First-principles data

| formula | symmetry | system | lab value | theory | result |
|---|---|---|---|---|---|
| RbYZnS3 | Cmcm | - | - | r2SCAN+rVV10 | smallest principal effective mass of holes 0.37 m₀; highest hole effective mass in any crystal direction 4.26 m₀; energy separation between the VBM and the opposite-spin valence band edge 0.00 eV; VB1–VB2 splitting at the VBM 0.14 eV |
| ScHfN2 | R-3m | - | - | r2SCAN | electron work function of the most easily formed surface with its most stable termination in the nitrogen-rich limit 1.94 eV |
| B2 NiGa | Pm-3m | - | formation enthalpy -89.7 kJ/mol (give or take 0.02, by high-temperature direct synthesis calorimetry) | r2SCAN | E_form -0.36 eV atom⁻¹ |
| BiPS4 (bismuth thiophosphate) | Ibca | - | - | r2SCAN+rVV10 | smallest principal effective mass of holes 1.33 m₀; highest hole effective mass in any crystal direction 5.78 m₀; energy separation between the VBM and the opposite-spin valence band edge 0.00 eV; VB1–VB2 splitting at the VBM 0.06 eV |
| CdTe (cadmium telluride) | - | Na in an interstitial position | - | the study of a defect (r2SCAN, against HSE06's band edges) | mid-gap defect formation energy in the most favourable chemical-potential limit 0.10 eV; interstitial formation energy at mid-gap (elemental reference) -1.05 eV |
| Ba2ZnGe2S7 | P-421m | - | - | derived from HSE06, and from the study of self-trapping (r2SCAN+rVV10, with the carrier's self-interaction removed), with any spin-orbit correction | calculated band gap (including any spin-orbit correction) minus the self-trapped hole level depth 2.07 eV |
| Ag2CdGaSe4 | Pmn21 | - | - | r2SCAN+rVV10 | G-modulus 10 GPa; Young's modulus of elasticity 28 GPa |
| Cd3ZnS4 | P-43m | - | - | r2SCAN+rVV10 | hydrogenic donor binding energy 30.5 meV; effective donor Bohr radius aD 26.5 Å; static permittivity εs in the screened Coulomb potential of a point charge 8.9 |